- Sr5Al2Si7 [C2/m, #12]: r2SCAN volume 25 Å³ per atom
- Y5Ni2Au [I4/mcm, #140]: r2SCAN volume 24 Å³ per atom
- UHI2 [R3m, #160]: r2SCAN+rVV10 volume 28 Å³ per atom
- CsSbO3 [R-3, #148]: r2SCAN volume 20 Å³ per atom
- YMgAlS4 [Imma, #74]: r2SCAN volume 21 Å³ per atom
- TiPd5Al2 [I4/mmm, #139]: r2SCAN volume 14 Å³ per atom
- C9H10AsNO4 [P-1, #2]: r2SCAN+rVV10 volume 10 Å³ per atom
- Fe4AlSi3 [P4/mmm]: r2SCAN volume 10 Å³ per atom
- La5Pt6In11 [Cmmm]: r2SCAN volume 24 Å³ per atom
- Ag4TeSe2 [P1, #1]: r2SCAN volume 23 Å³ per atom
- Y2AgF7 [R-3m]: r2SCAN volume 15 Å³ per atom
- Sc3AgAl3Sn2 [P-62m]: r2SCAN volume 20 Å³ per atom
- RbTlAgCl3 [P21/m]: r2SCAN+rVV10 volume 31 Å³ per atom
- CsAuTe [Pmma]: r2SCAN+rVV10 volume 39 Å³ per atom; vs expt.: volume 39.55 Å³/atom (diffraction)
- Ba3ZnGe3 [C2/m, #12]: r2SCAN volume 30 Å³ per atom
- Rb3LiPu2O9 [P-3m1, #164]: r2SCAN+U volume 15 Å³ per atom
- CsGaH4 [P42/nmc, #137]: r2SCAN volume 20 Å³ per atom
- Sc6Ru5Sb [Immm]: r2SCAN volume 17 Å³ per atom
- C20H11ClN2O2 [P-1, #2]: r2SCAN+rVV10 volume 10 Å³ per atom
- WMo2 [Cmmm, #65]: r2SCAN volume 16 Å³ per atom
- LiBeAsO4 [I-4, #82]: r2SCAN volume 11 Å³ per atom
- Ba2Zn2Sb2O [P63/mmc, #194]: r2SCAN+rVV10 volume 26 Å³ per atom
- Ag3NiSb3S8 [R-3m]: r2SCAN volume 21 Å³ per atom
- Hf4C2PS [P-6m2, #187]: r2SCAN volume 15 Å³ per atom
- Ac2HgPuO8 [P2/m]: r2SCAN volume 16 Å³ per atom
- NbSeSCl2 [P-1]: r2SCAN+rVV10 volume 23 Å³ per atom
- KRhF5 [Imma, #74]: r2SCAN volume 16 Å³ per atom
- wurtzite cadmium oxide [P63mc, #186]: r2SCAN volume 16 Å³ per atom; vs expt.: CdO (Fm-3m): volume 12.94 Å³/atom (diffraction)
- K2NpW3O12 [R-3m, #166]: r2SCAN+U volume 16 Å³ per atom
- AcCo2O6 [C2/m]: r2SCAN+U volume 12 Å³ per atom
- Ba2MnZrS6 [P21/c]: r2SCAN volume 23 Å³ per atom
- Pd3Ag6Au2 [P-1, #2]: r2SCAN volume 17 Å³ per atom